Rb2O6IBr (space group No. 160); r2SCAN+D4; hole mass (harmonic mean over directions) 1.516 m_e; highest zone-centre vibration of the computed cell 805.0 cm⁻¹
BPS4 (space group No. 82), (100) face, 13.2 Å thick film; GGA-PBEsol; electron affinity 3.4 eV
GeSi3O8 (space group Cmmm), neutral O vacancy (site 2 of 3), 24-atom cell, from the pure elements; GGA-PBEsol; defect formation energy 5.3 eV
Cs4AgAu3O4 (space group Fmm2), Pb substituting for Au (site 1 of 2), 1 in 9; r2SCAN+rVV10; net spin moment of the cell 1 μB; largest spin moment on one atom 0.048 μB
InAlSc2N4 (space group No. 25); GGA-PBE (remark: doubtful: it includes the strain energy of another functional's geometry); energy of mixing from ScInN2 and ScAlN2 in the Pmmn structure 68.12 meV/atom
SbOBr3 (space group No. 12), neutral V(Br) center (site 2 of 3), simulation box of 30 atoms; rVV10; mean outward shift of the defect site's first shell of neighbours -0.085 Å; largest shift of a host atom 0.357 Å
SnGeSe2 (space group No. 26), two-dimensional structure, number of layers: 3; rev-vdW-DF2 (remark: doubtful); electron affinity 4.5 eV
NbTa2C3 (space group No. 164), (10-10) face, 11.0 Å thick film; r²SCAN; density of states within about 0.2 eV of the Fermi level 0.351 states/eV per atom
GeSi5C5Sn (space group P3m1), Ga substituting for Si (site 1 of 5), 1 in 20; GGA-PBE; density of states within about 0.4 eV of the Fermi level 0.093 states/eV per atom
Hf3VSe8 (space group C2/m), sheet, 2 layers; PBE+D3(BJ) (remark: doubtful); mean distance to the nearest neighbour 2.587 Å; height between the outermost atoms 9.352 Å; mean spacing of the layers 6.050 Å
CaCd2P2 (space group P-3m1), Sb substituting for Ca, 1 in 6; GGA-PBEsol; lattice constant a 4.263 Å; lattice constant c 6.906 Å; mean distance from the doped site to its 6 nearest neighbours 2.887 Å; change in volume per atom 0.155 %
TaZr (space group No. 65), (010) face, 9.5 Å thick film; GGA-PBEsol (remark: doubtful); density of states at the Fermi level 1.504 states/eV per atom
α-Ga2O3, (0001) face, 6.7 Å thick film; HSE06@PBE; electron affinity 3.7 eV; vs experiment: Ga2O3 (C2/m): electron affinity 4 eV (approximate)
Nb2Ta4CN5 (space group No. 6); GGA-PBE; density of states within about 0.4 eV of the Fermi level 0.142 states/eV per atom
Al3Ga2P4As (space group No. 160), (11-20) face, 3.9 Å thick film; vdW-DF-C09 (remark: doubtful: it includes the strain energy of another functional's geometry); surface energy 0.9 J/m2
anatase-type SnO2, (001) face, 15.6 Å thick film; GGA-PBE; surface energy 1.4 J/m2
rock-salt TiN, (001) face, 6.3 Å thick film; rev-vdW-DF2; work function 3.1 eV; vs experiment: TiN (Fm-3m): work function 4.6 eV
RuTiO4 (space group No. 113), neutral V(O) center (next to 2 Ru and 1 Ti), relative to the pure elements, supercell of 24 atoms; rSCAN (remark: doubtful: it includes the strain energy of another functional's geometry); defect formation energy 3.9 eV
zinc-blende CuCl (space group F-43m), (110) surface, 7.7 Å film; LDA (remark: doubtful: the cells may differ in a second way, such as a distortion that only some of them made, so their differences needn't come from the stated change); ionization energy 5.6 eV
HfO2 (space group No. 137); revPBE; calculated band gap 4.6 eV; vs experiment: HfO2 (P21/c): band gap 5.9 eV
ZrNb3C4 (space group R-3m); GGA-PBEsol; density of states within about 0.4 eV of the Fermi level 0.327 states/eV per atom
SiGe (space group No. 12), (001) face, H-passivated thin film, t = 6.7 Å; r²SCAN; electron affinity 3.5 eV
Pb5Sb (space group No. 155), neutral V(Pb) center (next to 10 Pb and 2 Sb), simulation box of 24 atoms; SCAN; density of states within about 0.4 eV of the Fermi level 0.526 states/eV per atom
C (space group No. 69), two-dimensional structure, 1L nanosheet; optB88-vdW; cleavage energy 0.4 J/m2